Simulation summary

Rh3Ru in Pm-3m, #221
functional: GGA-PBEsol
E_f: 0.04 eV per atom

AsBaBrMg in P4/nmm, #129, +2% biaxial strain in the (110) plane
functional: HSE06 hybrid DFT
remark: without LO-TO splitting
highest-frequency Γ mode without LO–TO splitting: 264 cm^-1

ordered AlAs0.6Sb0.4 in Imm2, #44, +3% biaxial strain in the (001) plane, other dimensions held
functional: GGA-PBEsol
computed band gap: 0.74 eV

O6Pb2SbY in C2/m, #12, +1.5% shear strain between [001] and [010]
functional: GGA-PBEsol
lowest optical phonon frequency at Γ (imaginary shown as negative): -31.11 cm^-1

ZrGeO4 in Cmmm, at 4 GPa
functional: HSE06 hybrid DFT
atomic volume: 10.9 Å³/atom
observed: ZrGeO4 (I41/a) at ambient pressure: volume 10.41 Å³/atom (diffraction)

Ta2ZrSi3C6 in P3m1
functional: MACE-MPA-0 (machine-learned potential)
lowest optical phonon frequency at Γ (imaginary shown as negative): 32.88 cm^-1

Ag2AsS3 in Imm2, #44
functional: HSE06 hybrid DFT
remark: doubtful: it relaxed to a cell whose proportions differ from the given one's by over 8%; without LO-TO splitting
highest-frequency Γ mode without LO–TO splitting: 397 cm^-1

As6Ga5In in R3, #146
functional: r2SCAN meta-GGA
CBM effective mass: 0.05 m0

ordered Sn0.75Ge0.25O2 in P-4m2, #115, +1% biaxial strain in the (110) plane
functional: r2SCAN meta-GGA
elastic strain energy: 1.657 meV per atom
mean in-plane stress σ_∥ (positive = tensile): 2.065 GPa

AuIn2Pd in P4/mmm, #123, at 15 GPa
functional: vdW-DF3-opt2
DOS near E_F (about ±0.2 eV): 0.236 states/eV per atom
Fermi-surface average of v_F: 11.52 10⁵ m/s

rock salt lead(II) telluride in Fm-3m, #225, +2.25% uniaxial strain along [110]
functional: r²SCAN+SOC
elastic strain energy: 2.465 meV per atom
uniaxial tensile stress (negative in compression): 0.986 GPa

Ag2BaSi2 in I4/mmm, #139
functional: HSE12s+SOC
remark: without LO-TO splitting
highest-frequency Γ mode without LO–TO splitting: 386 cm^-1

TaW2MoAs4 in Pmm2
functional: PET-MAD-S 1.6 (machine-learned potential)
atomic volume: 16.5 Å³/atom

AuIrPtTi in Pmmm, #47
functional: r2SCAN meta-GGA
lattice constant a: 3.810 Å
unit-cell parameter b: 3.944 Å
length of lattice vector c: 4.068 Å
D_calc: 17.17 g cm⁻³
average nearest-neighbor distance ⟨d_NN⟩: 2.742 Å

MnCo3Ga4 in P4/mmm, +2% uniaxial strain along [001]
functional: PET-OMat-S (machine-learned potential)
remark: doubtful: it relaxed to a cell whose proportions differ from the given one's by over 8%; without LO-TO splitting
highest-frequency Γ mode without LO–TO splitting: 245 cm^-1

TaW3 in Immm, #71, -1% biaxial strain in the (001) plane
functional: r2SCAN meta-GGA
DOS near E_F (about ±0.2 eV): 0.354 states/eV per atom
Fermi-surface average of v_F: 7.977 10⁵ m/s
elastic strain energy: 5.170 meV per atom
mean in-plane stress σ_∥ (positive = tensile): -5.088 GPa

Mg8Cu2AlZn in P422, -0.5% uniaxial strain along [001]
functional: r2SCAN meta-GGA
lattice constant a: 6.647 Å
length of lattice vector c: 5.118 Å
D_calc: 3.039 g cm⁻³
average nearest-neighbor distance ⟨d_NN⟩: 2.697 Å
shortest Mg–neighbor distance in the first coordination shell: 2.766 Å
longest Mg bond length in the first coordination shell: 3.574 Å

Hf3STe5 in R3, #146
functional: optB88-vdW
DOS near E_F (about ±0.4 eV): 0.236 states/eV per atom

BaAgIn2 in R3m
functional: PET-OMAD-S (machine-learned potential)
polycrystalline shear modulus in the Voigt-Reuss-Hill approximation: 19.32 GPa
VRH-averaged elastic modulus E: 49.41 GPa
second-order elastic constant C11: 75.76 GPa
second-order elastic constant C12: 34.28 GPa
second-order elastic constant C13: 20.34 GPa
second-order elastic constant C33: 47.85 GPa

CdKP in P6_3/mmc, #194
functional: DFT-LDA
E_f: -0.38 eV per atom

HfMg2O4 in Imma, #74
functional: GGA-PBEsol
static k value: 13.0

GaKTe2 in I4/mcm, #140
functional: HSE06 hybrid DFT
D_calc: 4.597 g cm⁻³
average nearest-neighbor distance ⟨d_NN⟩: 2.867 Å
lattice constant a: 8.661 Å
length of lattice vector c: 7.011 Å
mean nearest-neighbour (NN) distance of potassium for a coordination number of 10: 3.650 Å

AgAu3Li4O4 in C2/m, #12
functional: SevenNet-l3i5 (machine-learned potential)
E_f: -0.95 eV per atom

AuInTe4 in C2/m
functional: DFT-LDA
remark: doubtful: it includes the strain energy of another functional's geometry
E_f: -0.09 eV per atom